DFT results

LDA run on RbNa4I5 (C2/m), neutral I-on-Na antisite (site 1 of 2), 30-atom cell finished: calculated largest spacing between adjacent energy levels near the Fermi level = 1.631 eV, calculated HOMO-LUMO gap = 1.315 eV
HSE06 run on monoclinic Al₅Sb₃Te₃ (No. 6), bromine-on-tellurium substitution (Br_Te) (2-fold site), sublattice concentration 1/9 finished: calculated largest spacing between adjacent energy levels near the Fermi level = 1.639 eV, calculated HOMO-LUMO gap = 0.000 eV
GGA-PBEsol run on monoclinic BiBO₃ (No. 14), phosphorus-on-oxygen substitution (P_O) (site 1 of 3), sublattice concentration 1/24 finished: calculated largest spacing between adjacent energy levels near the Fermi level = 1.830 eV, calculated HOMO-LUMO gap = 0.361 eV
GGA-PBEsol run on 24R-SiC (R3m) finished: calculated largest spacing between adjacent energy levels near the Fermi level = 1.613 eV, calculated HOMO-LUMO gap = 1.613 eV; vs observed: band gap = 2.73 eV (24R, 8 K, exciton energy gap)
HSE06 run on trigonal CdZn₇S₆Se₂ (No. 156) finished: calculated largest spacing between adjacent energy levels near the Fermi level = 2.506 eV, calculated HOMO-LUMO gap = 2.506 eV
HSE12s run on GaAlSe₃, tin-on-gallium substitution (Sn_Ga) in a sheet, sublattice concentration 1/6 finished: calculated largest spacing between adjacent energy levels near the Fermi level = 1.364 eV, calculated HOMO-LUMO gap = 0.881 eV, net spin magnetisation per cell = 1 μB, largest single-site spin moment (m_max) = 0.201 μB
r2SCAN0 run on tetragonal Rb₂TaSCl₅ (No. 107), neutral chlorine vacancy (V_Cl) (5-fold site), 36-atom simulation cell finished: calculated largest spacing between adjacent energy levels near the Fermi level = 2.779 eV, largest single-site spin moment (m_max) = 0.727 μB
GGA-PBEsol run on triclinic Lu₄Zr₃O₁₂ (No. 1), scandium-on-lutetium substitution (Sc_Lu) (site 4 of 4), 12.5% Sc doping finished: calculated largest spacing between adjacent energy levels near the Fermi level = 4.103 eV, calculated HOMO-LUMO gap = 4.103 eV
HSE06 run on BaTiAs2O8 (C2/m), Si substituting for As, 1 in 8 finished: calculated largest spacing between adjacent energy levels near the Fermi level = 2.383 eV, calculated HOMO-LUMO gap = 2.182 eV, net spin magnetisation per cell = 1 μB, largest single-site spin moment (m_max) = 0.710 μB
DD-r2SCANH run on orthorhombic BaHgSnS₄ (No. 40), neutral mercury vacancy (V_Hg), 28-atom simulation cell (remark: doubtful: the moment doesn't fit the electron count, so bands are partly filled on this k-mesh) finished: calculated largest spacing between adjacent energy levels near the Fermi level = 2.135 eV, calculated HOMO-LUMO gap = 0.000 eV, net spin magnetisation per cell = 1 μB, largest single-site spin moment (m_max) = 0.449 μB; vs observed: undoped BaHgSnS4 (Ama2): band gap = 2.77 eV (powder)
HSE06 run on monoclinic Mg₂CdZnO₄ (No. 6), neutral oxygen vacancy (V_O) (site 6 of 8), 64-atom simulation cell finished: calculated largest spacing between adjacent energy levels near the Fermi level = 1.884 eV, calculated HOMO-LUMO gap = 1.884 eV
HSE06 run on trigonal CdZn₂S₂Te (No. 156), neutral antisite zinc on the cadmium sublattice (Zn_Cd), 24-atom simulation cell finished: calculated largest spacing between adjacent energy levels near the Fermi level = 1.178 eV, calculated HOMO-LUMO gap = 1.178 eV